DFT results

[PET-OMat-S+D3(BJ) (machine-learned potential)] chalcostibite CuSbS2 (Pnma), +1.2% biaxial strain in the (100) plane: mean κ_lat (T = 300 K) = 2.945 W/mK, mean κ_lat of the monoisotopic crystal at T = 300 K = 2.955 W/mK; vs experiment: unstrained CuSbS2 (Pnma): thermal conductivity 1.5 W/(m K) (300 K)
[PET-MAD-S 1.6 (machine-learned potential)] InGa₂As₃ (Cmc2₁): mean κ_lat (T = 300 K) = 16.86 W/mK, mean κ_lat of the monoisotopic crystal at T = 300 K = 16.98 W/mK